DFT results

[rVV10] rhombohedral Mg₂Pb₃ (space group R-3m): electronic DOS in a window of about ±0.2 eV centered on the Fermi energy = 0.508 states/eV per atom
[HSE06 hybrid DFT] monoclinic ordered Ga₀.₅Al₀.₅N (space group Cm): calculated Eg = 4.29 eV
[r2SCAN meta-GGA] tetragonal CaHg₂Zn₂Se₅ (space group I-4m2): formation enthalpy = -0.80 eV atom⁻¹
[DFT (PBEsol)] rhombohedral Pb₃SnS₃Se (space group R3m): bulk modulus B0 = 57 GPa
[WC] Ga2AlN3 (space group I-4m2): calculated Eg = 2.45 eV; vs experimental value: Ga2AlN3 (alloy, P63mc): band gap 4.09 eV (film, photoluminescence peak)
[PET-OMAD-S (machine-learned potential)] Ga5N4P (space group Imm2): wavenumber of the lowest-lying optical phonon at the Brillouin zone centre (negative if imaginary) = 104.4 1/cm
[HSE06 hybrid DFT] SnPbGe2 (space group Pmc21), -0.8% biaxial strain in the (001) plane: E_strained − E_unstrained = 1.317 meV per atom, mean in-plane stress (negative in compression) = -0.889 GPa
[r²SCAN+D3(BJ)] hexagonal LuHBrI (space group P6₃mc): hole effective mass mh* harmonically averaged over directions = 0.873 m₀
[SevenNet-l3i5 (machine-learned potential)] orthorhombic Sc₄PdAu₃Ag₄ (space group Imm2): V/N = 18.7 A^3/atom
[MACE-MPA-0+D3(BJ) (machine-learned potential)] cubic LiScNiSn (space group F-43m): vL (polycrystal) = 5.777 km s⁻¹, polycrystalline shear wave velocity = 3.479 km s⁻¹, θD^el = 464.1 K
[r2SCAN meta-GGA] monoclinic HfZr₂PtS₈ (space group C2/m) (remark: doubtful): average electron effective mass = 0.44 m₀
[HSE06 hybrid DFT] WC-type ZrS (space group P-6m2), +2% biaxial strain in the (10-10) plane, other dimensions held (remark: without LO-TO splitting): highest-frequency Γ mode without LO–TO splitting = 315 1/cm
[r2SCAN meta-GGA] tetragonal Hf₂RuZn (space group P4/mmm): electronic DOS in a window of about ±0.2 eV centered on the Fermi energy = 0.299 states/eV per atom, Fermi velocity averaged over the Fermi surface = 4.007 10⁵ m/s, orientationally averaged unscreened plasma frequency = 3.015 eV, bare in-plane plasma frequency ωp,ab = 2.880 eV, Drude plasma frequency for light polarized along c = 3.269 eV, direction-averaged ρλ = 27.98 10⁻¹⁶ Ω m²
[TASK] rhombohedral Mg₃Zn₄O₇ (space group R3m): calculated Eg (direct) = 2.683 eV
[DFT (PBEsol)] triclinic BaSr₂Ga₃ (space group P-1): formation enthalpy = -0.41 eV atom⁻¹
[HSEsol] RuSi2 (space group I4/mcm): calculated Eg = 0.00 eV
[DFT (PBEsol)] alpha-rhombohedral B, +1.2% (0001) biaxial strain (remark: without LO-TO splitting): highest-frequency Γ mode without LO–TO splitting = 1166 1/cm
[MACE-MPA-0 (machine-learned potential)] tetragonal ordered AgGe₀.₅Sn₀.₅ (space group P4/mmm): GH = 7.71 GPa, VRH Young's modulus = 22.19 GPa, elastic stiffness constant C11 = 71.46 GPa, elastic stiffness constant C12 = 57.80 GPa, elastic stiffness constant C13 = 53.03 GPa, elastic stiffness constant C33 = 76.33 GPa
[DFT (PBEsol)] hexagonal MgGa (space group P-6m2): V/N = 19.2 A^3/atom; vs experimental value: MgGa (I41/a): volume 19.16 Å³/atom (diffraction)
[SCAN0] rhombohedral Lu₂BiSbO₆ (space group R3): calculated Eg (direct) = 5.187 eV
[HSE06 hybrid DFT] rhombohedral GeVTe₃ (space group R-3): net spin moment = 0.40 μB per atom
[DFT (PBEsol)] cubic ordered Mg₁.₇₅Zn₀.₂₅Si (space group P-43m) (remark: without LO-TO splitting): highest-frequency Γ mode without LO–TO splitting = 326 1/cm
[HSE06 hybrid DFT] cubic ScReNi₄ (space group F-43m): net spin moment = 0.71 μB per atom
[SG4] TiNbGaC (space group P63mc): electronic DOS in a window of about ±0.2 eV centered on the Fermi energy = 0.293 states/eV per atom
[r2SCAN meta-GGA] tetragonal Sn₂CuIn (space group P4/mmm): ρ0λ along c = 8.828 10⁻¹⁶ Ω m²
[PET-OMat-S (machine-learned potential)] tetragonal Mg₂Pd (space group I4/mmm): wavenumber of the lowest-lying optical phonon at the Brillouin zone centre (negative if imaginary) = 162.0 1/cm
[HSE06 hybrid DFT] rhombohedral InAl₃PSb₃ (space group R3m), -3% uniaxial deformation along [11-20]: wavenumber of the lowest-lying optical phonon at the Brillouin zone centre (negative if imaginary) = 41.93 1/cm
[HSE06 hybrid DFT] cubic KNaCaSn (space group F-43m): calculated Eg = 1.13 eV
[WC] rhombohedral InGa₃AlSb₅ (space group R3m) (remark: doubtful: it includes the strain energy of another functional's geometry): formation enthalpy = -0.10 eV atom⁻¹
[PET-MAD-S 1.6+D3(BJ) (machine-learned potential)] monoclinic Be₂Cd₂Se₃S (space group Cm): wavenumber of the lowest-lying optical phonon at the Brillouin zone centre (negative if imaginary) = 40.40 1/cm
[DD-RSH-CAM] CdI2-type CaI2 (space group P-3m1): calculated Eg = 5.88 eV; vs experimental value: band gap 6.0 eV
[N12-SX] Cs3Au2I (space group P4/mmm): calculated Eg (direct) = 2.736 eV